First-principles data

- HfZrTiS₆ in P312, using the HfZrTiSe₆ cell parameters: rVV10 calculated band gap Eg 0.79 eV
- hexagonal WSi2 in P6222, +1% uniaxial strain along [1-100]: DFT-LDA (remark: without LO-TO splitting) maximum zone-center phonon frequency (no LO-TO splitting) 425 cm^-1; vs experiment: WSi2 (I4/mmm): highest zone-centre phonon = 450 cm⁻¹ (film, Raman scattering)